tin selenide SnSe₂ [I-42d]
functional: DFT-PBE
calculated direct band gap: 1.301 eV
observed: SnSe2 (P-3m1): smallest direct gap = 1.62 eV (optical measurement)

GeSSb₂Te₃, two-dimensional structure
functional: DFT-PBE
remark: doubtful
valence band maximum below the vacuum level: 5.29 eV

B₅InP₆ [Cm]
functional: DFT (LDA)
density of electronic states g(E) within roughly 0.4 eV on either side of the Fermi level: 0.073 states/eV per atom

Cu-In compound CuIn [R-3m]
functional: DFT-r2SCAN
cell volume per atom: 17.8 Å³/atom

rhodium boride Rh₅B₄ [P6₃/mmc], -1.5% uniaxial strain parallel to [11-20]
functional: PET-OMAD-S (machine-learned potential)
E(ε) − E(0): 1.628 meV per atom
uniaxial stress (+ tensile, − compressive): -3.255 GPa

ScGe2SbTe5 [P3m1], +4.5% shear strain between [1-100] and [0001]
functional: r2SCANh
calculated direct band gap: 0.763 eV

InScAl2N4 [P3m1], +1% biaxial strain in the (10-10) plane
functional: DFT-PBE
calculated direct band gap: 1.483 eV

indium gallium oxide InGaO₃ [R3c], -0.8% uniaxial strain parallel to [11-20]
functional: DFT-PBEsol
E(ε) − E(0): 0.496 meV per atom
uniaxial stress (+ tensile, − compressive): -1.803 GPa

rock-salt AsLa [Fm-3m], -3% (001) biaxial strain
functional: DFT-PBEsol
cell volume per atom: 27.1 Å³/atom
observed: unstrained AsLa (Fm-3m): volume = 29.09 Å³/atom (diffraction)

PbSi5C6 [P31m]
functional: PBE+D3(BJ)
electron band mass: 0.36 m₀

titanium vanadium oxide TiVO₄ [R-3m]
functional: DFT-PBEsol
ρ: 5.074 g/cm³
mean nearest-neighbour distance: 2.038 Å
unit-cell edge length a: 3.349 Å
unit-cell parameter c: 16.45 Å
average nearest-neighbor distance at the 8-coordinate V site: 2.037 Å

InGaAl4N6 [Cm], -0.8% biaxial strain in the (100) plane
functional: DFT-PBEsol
remark: doubtful
hole effective mass (harmonic mean over directions): 0.890 m₀